First-principles data

When TiBe12 (I4/mmm) is measured, the shear modulus is 127 GPa (ceramic, ultrasonic velocity), the Young's modulus is 282 GPa (D2b) and the Poisson's ratio is 0.099 (D2b).
Q: What does LAK give for ThMn12-type titanium beryllide?
A: The polycrystalline shear modulus G is 146 GPa, the E (polycrystalline average) is 319 GPa, the Poisson's ratio (polycrystalline average) is 0.0911, the single-crystal elastic constant C11 is 376 GPa, the single-crystal elastic constant C12 is -6.3 GPa and the single-crystal elastic constant C13 is 30.7 GPa.

Q: What does rev-vdW-DF2 give for Cs2ZnGe3Se8 [P212121]?
A: The E_f is -0.64 eV per atom.

In experiments on CaAl2 (Fd-3m), the formation enthalpy is -100 kJ/mol, or -0.346 eV/atom.
Task: estimate the r²SCAN+D4 result for cubic Laves phase CaAl2.
Answer: E_f -0.34 eV per atom

Measurements on Cu3SbSe3 (Pnma) find a formation enthalpy of -164 kJ/mol (298 K, EMF).
Task: estimate the r2SCAN meta-GGA result for Cu3SbSe3 [Pnma, No. 62].
Answer: E_f -0.18 eV per atom

Measurements on BaIrO3 (C2/m) find a net moment of 0.006 μB/atom (a weak ferromagnet's, saturated only at 20 T, at 5 K).
Q: What does optB88-vdW give for BaIrO3 [Pm-3m]?
A: The total magnetic moment per atom is 0.00 μ_B/atom.

Task: estimate the r²SCANh result for ferberite (iron tungstate) [P2/c, No. 13] (structure optimized with r2SCAN+U).
Answer: computed direct gap Eg^dir 1.57 eV

Experimentally, Ir (Fm-3m) has a shear modulus of 209.86 GPa, a Young's modulus of 515 GPa (fcc), a Poisson's ratio of 0.26 (fcc, 293 K), a C11 of 580 GPa (single crystal, 300 K) and a C12 of 242 GPa (fcc, 298 K).
Task: estimate the revTPSS result for fcc iridium.
Answer: polycrystalline shear modulus G 250 GPa, E (polycrystalline average) 619 GPa, Poisson's ratio (polycrystalline average) 0.239, single-crystal elastic constant C11 656 GPa, single-crystal elastic constant C12 265 GPa and single-crystal elastic constant C13 265 GPa

Q: What does DFT (PBE) give for NbCo3 [P63mc, No. 186]?
A: The a-axis lattice constant is 4.710 Å and the c-axis length is 15.453 Å.

Q: What does vdW-DF2 give for Bi12TiO20 [I23, No. 197]?
A: The computed direct gap Eg^dir is 2.67 eV.

Q: What does MS2 give for Tl4Nb2S11 [P-1, No. 2]?
A: The a-axis lattice constant is 7.909 Å, the b lattice parameter is 9.015 Å, the c-axis length is 13.226 Å, the interaxial angle alpha is 72.62 °, the lattice parameter β is 89.20 ° and the unit cell angle ∠(a, b) is 85.17 °.

Experiment gives NbO2 (I41/a) a shear modulus of 97.7 GPa (tetragonal, 298 K, Hill average from single-crystal constants, ultrasonic pulse), a Poisson's ratio of 0.318 (tetragonal, 298 K, Hill average from single-crystal constants, ultrasonic pulse), a C11 of 433 GPa (295 K, ultrasonic velocities), a C12 of 93 GPa (low-temperature phase (distorted rutile), single crystal, low temperature) and a C13 of 171 GPa (low-temperature phase (distorted rutile), at low temperature).
Q: What does PBE+D3 give for alpha-NbO2 [I41/a]?
A: The polycrystalline shear modulus G is 82.8 GPa, the E (polycrystalline average) is 221 GPa, the Poisson's ratio (polycrystalline average) is 0.334, the single-crystal elastic constant C11 is 366 GPa, the single-crystal elastic constant C12 is 113 GPa and the single-crystal elastic constant C13 is 169 GPa.

When Rb4Ge(P2S6)2 (monoclinic) is measured, the band gap is 3.0 eV.
Q: What does HSE06 with spin-orbit coupling give for Rb4Ge(P2S6)2 [C2/c] (on the r2SCAN+rVV10 structure)?
A: The computed bandgap is 3.16 eV.

In experiments on Pd3Sn (Pm-3m), a = 3.97 Å (cubic (fcc)).
Q: What does HSE06 hybrid DFT give for L12 Pd3Sn?
A: The a-axis lattice constant is 3.999 Å.

Task: estimate the LAK result for cesium tetrachlorocuprate [Pnma, No. 62].
Answer: computed direct gap Eg^dir 1.01 eV

Task: estimate the DFT (PBE) result for calcite-type iron borate (remark: the highest polar mode's).
Answer: zone-center TO phonon frequency 1148 1/cm

Experiment gives Li2TiGeO5 (P4/nmm) a = 6.611, c = 4.437 Å (X-ray powder diffraction).
Q: What does r²SCANh give for Li2TiGeO5 [P4/nmm]?
A: The a-axis lattice constant is 6.584 Å and the c-axis length is 4.422 Å.

When ZnGeP2 (I-42d) is measured, the electronic permittivity is 10.07 (chalcopyrite).
Task: estimate the DFT (PBEsol) result for chalcopyrite ZnGeP2 [I-42d] (on the r2SCAN structure) (remark: on the structure from r²SCAN).
Answer: ε_inf 12.3

Experimentally, CuS (P63/mmc) has a formation enthalpy of -53 kJ/mol (hexagonal).
Q: What does r2SCAN meta-GGA give for covellite copper monosulfide?
A: The E_f is -0.29 eV per atom.

As measured, RbSn2Br5 (I4/mcm) has a = 8.433, c = 14.735 Å (tetragonal, (NH4)Pb2Br5 type, 295 K, neutron powder diffraction).
Q: What does HSEsol give for RbSn2Br5 [I4/mcm, No. 140]?
A: The a-axis lattice constant is 8.277 Å and the c-axis length is 14.918 Å.

When RbCaF3 (Pm-3m) is measured, the band gap is 10.9 eV.
Q: What does HSEsol give for cubic perovskite rubidium calcium fluoride?
A: The computed bandgap is 8.66 eV.

Q: What does BEEF-vdW give for YBCO-124 (Ba2YCu4O8)?
A: The E_f is -1.70 eV per atom.

Task: estimate the r²SCAN0 result for Sr3Cr2O8 [R-3m, No. 166].
Answer: computed direct gap Eg^dir 3.43 eV

Experimentally, GdScO3 (Pnma) has a volume of 12.47 Å³/atom (diffraction).
Q: What does vdW-DF3-opt2 give for perovskite gadolinium scandate?
A: The volume is 12.5 Å^3/atom.

Experimentally, MgAl2O4 (Fd-3m) has a = 8.085 Å (spinel).
Q: What does DFT (PBE) give for normal spinel magnesium aluminate?
A: The a-axis lattice constant is 8.169 Å.